First-principles data

| Formula | Symmetry | experiment | Functional | Bulk modulus B [GPa] |
|---|---|---|---|---|
| cubic BeTe | No. 216 | bulk modulus 66.8 GPa (zinc blende (B3), powder, 300 K) | PBEsol, Reuss's bound at 300 K, on the crystal relaxed again in that | 58 |
| α-BiB$_3$O$_6$ | No. 5 | bulk modulus 38 GPa (high-pressure powder XRD) | PBE0, Reuss's bound, as under hydrostatic pressure | 32 |
| calcite-type CoCO$_3$ | - | bulk modulus 125 GPa (calcite structure, powder, 300 K, high-pressure energy-dispersive XRD) | B3LYP, Reuss's bound, as under hydrostatic pressure | 116 |
| orthorhombic perovskite NaMnF$_3$ | - | - | MS2 | 66 |
| manganese tungsten oxide (MnWO4) | #13 | bulk modulus 131 GPa (single crystal, high-pressure single-crystal diffraction of Macavei and Schulz) | B3LYP | 125 |
| orthorhombic FeOCl | No. 59 | bulk modulus 45 GPa (FeOCl type, 6 K, XRD equation of state) | r2SCAN+D4, under hydrostatic pressure | 27 |
| rhombohedral BiFeO$_3$ | No. 161 | bulk modulus 100 GPa (powder, synchrotron XRD in a diamond anvil cell at room temperature) | vdW-DF3-opt2, Reuss's bound, as under hydrostatic pressure | 108 |
| monoclinic NbSe$_3$ | No. 11 | - | vdW-DF2 | 32 |